DFT results

formula	space group	case	functional	remark	result	expt.
geversite (platinum diantimonide)	-	biaxially strained by -2.25% in the (001) plane, cell otherwise fixed	r2SCAN	-	DOS within ~0.4 eV of E_F 0.115 states/eV per atom; ΔE vs. the undeformed cell 23.06 meV atom⁻¹; mean biaxial stress (tension positive) -7.620 GPa	-
ZnTe	P42/mnm	-	LDA	-	volume per atom 29.4 Å3/atom	ZnTe (F-43m): volume 28.22 Å³/atom (diffraction)
tetragonal TaPd	P4/mmm	-	r2SCAN+rVV10	-	DOS within ~0.2 eV of E_F 0.722 states/eV per atom; mean magnitude of the group velocity on the Fermi surface 5.584 10⁵ m/s; Drude plasma energy ħω_p averaged over directions 6.641 eV; ħω_p,ab 6.650 eV; ħω_p,c 6.623 eV; orientation-averaged ρλ product 7.310 10⁻¹⁶ Ω m²	-
rhombohedral Ga6AlP3Sb4	R3m	-	PBEsol	without LO-TO splitting	top zone-centre optical mode 352 cm^-1	-
tetragonal Y4ZnGa3	P4/mmm	-	HISS	-	DOS within ~0.2 eV of E_F 0.342 states/eV per atom	-
LaRhC2	Amm2	-	HSE12+SOC	-	DOS within ~0.4 eV of E_F 0.055 states/eV per atom	-
orthorhombic Mg5Cu3	Cmmm	-	HISS	-	theoretical E_gap 0.00 eV	-
TiMoGeC3	P3m1	-1.6% biaxial strain in the (0001) plane	HISS	-	DOS within ~0.4 eV of E_F 0.086 states/eV per atom; ΔE vs. the undeformed cell 9.592 meV atom⁻¹; mean biaxial stress (tension positive) -7.831 GPa	-
monoclinic Au2CdGeS3Se	Cm	-	HSE06	-	volume per atom 24.2 Å3/atom	-
tetragonal TiAgAl6	P4/mmm	-	PBEsol	-	lowest optical-branch frequency at the BZ center (negative for an imaginary mode) 48.86 cm^-1	-
HfZrTiTe6	P3m1	-	BEEF-vdW	-	volume per atom 30.8 Å3/atom	-
rhombohedral cadmium carbodiimide	R-3m	uniaxially strained by -1.5% along [11-20]	BLYP	-	ΔE vs. the undeformed cell 0.733 meV atom⁻¹; uniaxial stress σ (positive in tension) -1.092 GPa	-
monoclinic ordered Na0.5Li0.5AuF4	C2/m	ε_biax = +3.6% in the (001) plane	evGW@r2SCAN	-	theoretical minimum direct energy gap 8.177 eV	-
cubic LiMgPtP	F-43m	-	PBEsol	-	formation energy from the elements -0.58 eV per atom	-
trigonal ordered Mg0.5Cd0.5S0.5Se0.5	P3m1	ε_biax = +1% in the (0001) plane	evGW0@r2SCAN	-	theoretical E_gap 2.62 eV	-
cubic Sc2NiZn	Fm-3m	-	PET-OMat-S (machine-learned potential)	without LO-TO splitting	top zone-centre optical mode 230 cm^-1	-